Computed values

C13H12N2O2 (P-1), +2.4% biaxial strain in the (001) plane | r2SCAN+D4 | hole mass (harmonic mean over directions) 4.687 m_e | energy relative to the unstrained cell 0.306 meV/atom | mean in-plane stress, positive in tension 0.214 GPa
C24H22N2O4 (P-1, #2) | GLLB-SC | hole mass (harmonic mean over directions) 3.199 m_e
MgHg2Be2S5 (I-4m2, #119) | revTPSS | hole mass (harmonic mean over directions) 0.455 m_e
C4H9NSe3 (P212121, #19) | LDA | hole mass (harmonic mean over directions) 1.477 m_e
Ga2AlB2N5 (Imm2, #44) | PBEsol (remark: doubtful) | hole mass (harmonic mean over directions) 0.808 m_e
Si2PN3 (P21, #4) | revTPSS | hole mass (harmonic mean over directions) 0.773 m_e | median energy of the optical transitions 6.234 eV
BaPb2Te3 (P-3m1, #164), -0.5% biaxial strain in the (0001) plane | PBEsol | hole mass (harmonic mean over directions) 0.250 m_e | median energy of the optical transitions 2.795 eV | energy relative to the unstrained cell 0.311 meV/atom | mean in-plane stress, positive in tension -0.251 GPa
SiBr4 (I-43m, #217), at 2 GPa | TASK | hole mass (harmonic mean over directions) 1.263 m_e
Ag3AsS4 (Pmn21, #31) | TASK (remark: doubtful) | hole mass (harmonic mean over directions) 1.005 m_e
NiPt3O8 (P-3m1, #164), +2.25% biaxial strain in the (0001) plane, other dimensions held | rev-vdW-DF2 | hole mass (harmonic mean over directions) 2.855 m_e | energy relative to the unstrained cell 13.98 meV/atom | mean in-plane stress, positive in tension 8.902 GPa
Ga6P4SbAs (C222, #21) | PBEsol+D3(BJ) | hole mass (harmonic mean over directions) 0.146 m_e
Li3CrO3H3 (R3, #146), on the lattice of Li3MoO3H3 | TASK (remark: doubtful) | hole mass (harmonic mean over directions) 4.128 m_e
chalcopyrite AgGaS2 (I-42d) | r²SCAN | hole mass (harmonic mean over directions) 0.526 m_e | shear modulus (Hill average) 18.94 GPa | Young's modulus (Hill average) 52.09 GPa | elastic constant C11 90.33 GPa | elastic constant C12 62.02 GPa; vs observed: shear modulus 19 GPa, Young's modulus 52 GPa, C11 86.5 GPa (chalcopyrite), C12 58.4 GPa (tetragonal, single crystal, 298 K)
RbBrF (I4/mmm, #139), on the lattice of RbClF | PBEsol | hole mass (harmonic mean over directions) 1.988 m_e
Ti3SnO8 (P2), -0.75% uniaxial strain along [100] | GFN1-xTB (tight binding) | hole mass (harmonic mean over directions) 1.155 m_e | energy relative to the unstrained cell 0.301 meV/atom | uniaxial stress, positive in tension -1.461 GPa
C7H6N2 (P21, #4), at 1.5 GPa | r²SCAN (remark: doubtful) | hole mass (harmonic mean over directions) 5.013 m_e
In2Al3AsP4 (R3m, #160), -1.6% biaxial strain in the (0001) plane | r²SCAN | hole mass (harmonic mean over directions) 0.298 m_e | energy relative to the unstrained cell 6.317 meV/atom | mean in-plane stress, positive in tension -2.811 GPa
Cu2CdSiS2Se2 (C2, #5), +2.25% shear strain between [100] and [010] | r²SCAN | hole mass (harmonic mean over directions) 0.458 m_e | energy relative to the unstrained cell 1.304 meV/atom | shear stress 0.899 GPa
tetragonal perovskite SrHfO3, -1.5% uniaxial strain along [110] | SCAN+rVV10 (remark: doubtful) | hole mass (harmonic mean over directions) 2.327 m_e
Ge3AsO4F3 (R3, #146), at 4 GPa | r²SCAN | hole mass (harmonic mean over directions) 3.137 m_e
BaSrPb2S4 (P2/m, #10) | PBEsol (remark: doubtful) | hole mass (harmonic mean over directions) 0.349 m_e
Sr5PbS6 (P-31m, #162) | GAM | hole mass (harmonic mean over directions) 0.724 m_e | shear modulus (Hill average) 28.02 GPa | Young's modulus (Hill average) 69.85 GPa | elastic constant C11 81.26 GPa | elastic constant C12 30.45 GPa
C10H4Br2N4S4 (P21/c, #14) | LDA | hole mass (harmonic mean over directions) 1.107 m_e
AgGaTeS (I212121, #24) | LDA (remark: doubtful) | hole mass (harmonic mean over directions) 0.152 m_e